First-principles data

We ran r2SCAN+rVV10 on LiLu₂Te₃ (Immm, orthorhombic) and found that its total magnetic moment per atom is 0.00 Bohr magnetons per atom.
When HoCu₃Br₆ (R3, rhombohedral) is calculated with r2SCAN, of the electrons alone, at long wavelengths, the optical index n is 1.981 and the optical birefringence is 0.135.
When LiOH (P4/nmm, tetragonal) is calculated with HSE06 hybrid DFT, the calculated band-gap energy is 5.82 eV.
We ran r2SCAN+rVV10 on CsRb₂I₆Br (Cm, monoclinic) and found that its calculated band-gap energy is 1.83 eV.
When Mg₃IrAl₅ (P6̄2m, hexagonal) is calculated with r2SCAN meta-GGA, the mean atomic volume is 17.2 Å³ per atom.
When CuCrF₄ (Cmmm, orthorhombic) is calculated with r2SCAN+U, the formation energy is -2.35 eV atom⁻¹.
When LiHgI (Cmcm) is calculated with r2SCAN+rVV10, the total magnetic moment per atom is 0.00 Bohr magnetons per atom.
When IrSiAs (Pmn21) is calculated with HSE06 hybrid DFT, the calculated smallest direct band-gap energy Eg,dir is 0.85 eV and the calculated energy gap including spin-orbit interaction is 0.28 eV.
We ran HSE06 hybrid DFT on AlTaO₄ (P2/c, monoclinic) and found that its calculated smallest direct band-gap energy Eg,dir is 5.56 eV.
We ran r2SCAN meta-GGA on Ag₄CuI₄Br (I4̄, tetragonal) and found that its ρ is 5.50 g/cm3, its ΔE vs. competing phases is 17 meV per atom and its cohesion energy is 2.48 eV atom⁻¹.
When Ti₂TaRe (Fm3̄m, cubic) is calculated with r2SCAN meta-GGA, the total magnetic moment per atom is 0.00 Bohr magnetons per atom.
We ran r2SCAN+rVV10 on LiBe₂F₅ (C2, monoclinic) and found that its formation energy is -3.38 eV atom⁻¹.
When Cs4AuBi3 (P21) is calculated with r2SCAN+rVV10, the highest ²⁰⁹Bi NQR frequency is 181.3 MHz.
When InGa₃TeSe₃ (R3m, rhombohedral) is calculated with HSE06 hybrid DFT, the calculated band-gap energy is 1.45 eV.
When GaAl (I4/mmm, tetragonal) is calculated with phonons alone in r2SCAN, at 300 K, the mean free path of conduction electrons at 300 K with the r2SCAN meta-GGA is 11.2 nm.
When Ba₄Ti₃GeO₁₂ (R3m, rhombohedral) is calculated with r2SCAN meta-GGA, the total (electronic + ionic) dielectric constant is 84.7.
When ilmenite NaSbO₃ (R3̄, rhombohedral) (gap: HSE06, wavelength: 589, thickness: 500) is calculated with r2SCAN with independent particles and HSE06's gap, the variation of the optical absorption onset with polarisation is 0.05 eV, the abs. coeff. (589 nm) is 0.00 per μm, the ε∞ (IPA) is 3.08 and the Abbe number is 42.2.
We ran r2SCAN+rVV10 on CaAuIn₂ (Cmcm, orthorhombic) and found that its mean atomic volume is 23.2 Å³ per atom. In the lab, it shows a volume of 23.29 Å³/atom (diffraction).
We ran r2SCAN meta-GGA on Mg₂Rh₄TlSn (R3̄m, rhombohedral) and found that its calculated band-gap energy is 0.00 eV.
We ran r2SCAN+D4 on hexagonal LiIO₃ and found that its mean atomic volume is 13.1 Å³ per atom. Experimentally, it has a volume of 13.44 Å³/atom (diffraction).
When KZnAs (P6̄m2, hexagonal) is calculated with r2SCAN meta-GGA, the formation energy is -0.60 eV atom⁻¹.
We ran PBEsol+U+V on KCrF3 (I4/mcm) (element: Cr) and found that its mean linear-response U is 6.80 eV, its average intersite interaction V with the ligands from linear-response theory is 1.41 eV and its d-orbital contribution to the valence band maximum from PBEsol+U+V is 69 %.
When SrLaAlO4 (I4mm) is calculated with PBEsol, Reuss's bound at 300 K, the PBEsol Reuss bulk modulus KR at 300 K is 151 GPa.
We ran r2SCAN+rVV10 on CsCdSb (P6₃/mmc, hexagonal) and found that its mean atomic volume is 39.7 Å³ per atom.
We ran r2SCAN meta-GGA on Pb₂GaNbO₆ (C2, monoclinic) (no spin) and found that its mean atomic volume is 12.8 Å³ per atom.
We ran r2SCAN meta-GGA on Ba₃(BO₃)As (P6₃/mmc, hexagonal) and found that its calculated Kane energy EP of the lowest direct interband transition is 0.14 eV.
We ran r2SCAN+rVV10 on Zn4SbPI2 (I-4) and found that its formation energy is -0.33 eV atom⁻¹.
When ThOs2Si2 (I4/mmm) is calculated with r2SCAN meta-GGA, the ρ is 12.75 g/cm3, the ΔE vs. competing phases is -146 meV per atom, the cohesion energy is 7.13 eV atom⁻¹ and the N(EF) is 0.49 per eV per atom.
We ran r2SCAN+rVV10 on Ba₂OTe (P4/nmm, tetragonal) and found that its mean atomic volume is 31.7 Å³ per atom. Measurements on Ba2OTe (P4/nmm) find a volume of 31.49 Å³/atom (200 K, diffraction).
When MgRhSb (F4̄3m, cubic) is calculated with r2SCAN meta-GGA, the ρ is 6.93 g/cm3, the ΔE vs. competing phases is 31 meV per atom, the cohesion energy is 3.81 eV atom⁻¹ and the N(EF) is 0.56 per eV per atom.
We ran GGA-PBEsol on Zr3Ti3PtBi2 (P-62m) and found that its electrical resistivity at 300 K is 104.7 micro-ohm cm.
We ran optB86b-vdW on rhombohedral BN and found that its total magnetic moment per atom is 0.00 Bohr magnetons per atom.